DFT results

rhombohedral YLiS2 in R-3m; DFT-PBE; computed widest gap near the Fermi level: 1.781 eV; computed gap between filled and empty levels: 1.781 eV
rhombohedral ordered Ge1.5Si1.5N4 in R3, oxygen at the nitrogen position (next to 3 Ge), 1 in 16; DFT-PBE; computed widest gap near the Fermi level: 2.342 eV; computed gap between filled and empty levels: 0.000 eV
BiSbSTe2 in R3m, Se substituting for S, 1 in 7; HSE06@PBE; computed widest gap near the Fermi level: 0.315 eV; computed gap between filled and empty levels: 0.315 eV
Cd2SSe in P3m1, Cu substituting for Cd (next to 1 S and 3 Se), 1 in 18; r2SCAN0 (remark: doubtful); computed widest gap near the Fermi level: 1.630 eV
rhombohedral SnCaRb2Cl6 in R3, neutral rubidium vacancy (site 1 of 2), 30-atom cell; B3LYP; computed widest gap near the Fermi level: 3.307 eV; computed gap between filled and empty levels: 1.327 eV; net spin moment of the cell: 1 μB; largest spin moment on one atom: 0.324 μB
GeSi2N4 in P21/m; hybrid DFT (HSE06); computed widest gap near the Fermi level: 5.079 eV; computed gap between filled and empty levels: 5.079 eV
kyanite (Al2SiO5) in P-1; HSE06@PBE; computed widest gap near the Fermi level: 7.740 eV; computed gap between filled and empty levels: 7.740 eV; vs observed: band gap 9.4 eV (kyanite, 300 K, normal-incidence specular reflectance)
orthorhombic silicon diselenide in Ibam, aluminum at the silicon position, under +1% of biaxial strain in the (100) plane, 8.33% Al; PBEsol+D3 (remark: doubtful: the moment doesn't fit the electron count, so bands are partly filled on this k-mesh); computed widest gap near the Fermi level: 1.643 eV; computed gap between filled and empty levels: 0.000 eV; vs observed: undoped SiSe2 (phase not stated): band gap 2.4 eV
Cd2Sn3O8 in C2/m, neutral Sn-on-Cd antisite, 26-atom cell; DFT-PBE; computed widest gap near the Fermi level: 0.753 eV; computed gap between filled and empty levels: 0.753 eV
rhombohedral ordered Ge0.5Si0.5C in R3m; DFT-PBE; computed widest gap near the Fermi level: 0.386 eV; computed gap between filled and empty levels: 0.386 eV
CsCl-type cesium iodide in Pm-3m, neutral cesium interstitial, 32-atom cell; DFT-PBE; computed widest gap near the Fermi level: 3.571 eV; computed gap between filled and empty levels: 0.000 eV; vs observed: undoped CsI (Pm-3m): optical gap 5.88 eV (9 K, three-photon spectroscopy)
wurtzite aluminum nitride, neutral nitrogen vacancy, under +1% of biaxial strain in the (0001) plane, 36-atom cell; HSE06+D3(BJ)-ATM; computed widest gap near the Fermi level: 3.723 eV; computed gap between filled and empty levels: 0.000 eV; vs observed: undoped AlN (P63mc): band gap 6.02 eV